Computed values

Compound & Symmetry & Method & Remark & Result & observed \\
\hline
orthorhombic Bi$_{3}$O$_{3}$(OH)S & #36 & HSE06 & - & calculated E$_{g}$ (direct) 2.37 eV & - \\
monoclinic PdICl & #14 & r²SCAN+rVV10 & - & calculated E$_{g}$ (direct) 0.88 eV & - \\
monoclinic KClO$_{3}$ & - & HSE06 & - & calculated E$_{g}$ (direct) 7.36 eV; crystal density 2.24 g/cm³; energy relative to competing phases 145 meV/atom & band gap = 8.0 eV (reflection and photoemission yield spectra), density = 2.338 g/cm³ (monoclinic) \\
monoclinic KTlF$_{4}$ & #11 & HSE06 & - & calculated E$_{g}$ (direct) 4.04 eV & - \\
monoclinic Ga$_{2}$S$_{3}$ & #9 & HSE06 & - & calculated E$_{g}$ (direct) 2.99 eV & band gap = 3.2 eV \\
Al2SiO2N2 & P21/m & HSE06 & - & calculated E$_{g}$ (direct) 5.10 eV & Al2SiO2N2 (beta-sialon, P63/m): band gap = 5.0 eV (ceramic) \\
CsTl4I5 & Cmcm & r²SCAN+rVV10 & - & calculated E$_{g}$ (direct) 2.63 eV & - \\
rhombohedral SnTe & #160 & HSE06 & - & calculated E$_{g}$ (direct) 0.49 eV & SnTe (Fm-3m): band gap = 0.3 eV (0 K) \\
orthorhombic Mn$_{2}$FeCl$_{6}$ & #18 & r²SCAN+U & - & calculated E$_{g}$ (direct) 3.06 eV & - \\
YAgO2 & R-3m & r²SCANh & - & calculated E$_{g}$ (direct) 4.23 eV; crystal density 5.78 g/cm³; energy relative to competing phases -10 meV/atom & - \\
rhombohedral CsSnSbSe$_{3}$ & #160 & HSE06 & - & calculated E$_{g}$ (direct) 1.33 eV & - \\
LaAlTeO6 & P312 & HSE06 & - & calculated E$_{g}$ (direct) 5.75 eV & - \\
SnP2S & Pmn21 & HSE06 & - & calculated E$_{g}$ (direct) 0.50 eV & - \\
triclinic K$_{2}$Cu$_{2}$GeS$_{4}$ & #1 & HSE06 & - & calculated E$_{g}$ (direct) 1.97 eV; crystal density 3.35 g/cm³; energy relative to competing phases 38 meV/atom & - \\
ThHg$_2$F$_6$ & Ibam, No. 72 & HSE06 & - & calculated E$_{g}$ (direct) 4.10 eV & - \\
FeTiF7 & I4122 & r²SCAN+U & - & calculated E$_{g}$ (direct) 4.12 eV & - \\
tetragonal Pb$_{2}$ZrTiO$_{6}$ & #107 & HSE06 & - & calculated E$_{g}$ (direct) 3.80 eV & - \\
LiYPdSn & F-43m & HSE06 & - & calculated E$_{g}$ (direct) 1.08 eV; crystal density 7.08 g/cm³ & - \\
orthorhombic Ba(OH)$_{2}$·H$_{2}$O & #26 & HSE06 & - & calculated E$_{g}$ (direct) 6.16 eV & - \\
rhombohedral Li$_{2}$MoN$_{2}$ & #160 & HSE06 & - & calculated E$_{g}$ (direct) 2.58 eV & - \\
Sr3Tm2O6 & R-3c & HSE06 & 4f levels left out & calculated E$_{g}$ (direct) 5.23 eV & - \\
CsMoP2Se7 & C2 & r2SCAN & - & calculated E$_{g}$ (direct) 1.20 eV & - \\
Ca2CrOsO6 & P21/c & r2SCAN & - & calculated E$_{g}$ (direct) 1.18 eV & - \\
tetragonal LiInSiTe$_{4}$ & #82 & r2SCAN & - & calculated E$_{g}$ (direct) 0.91 eV & - \\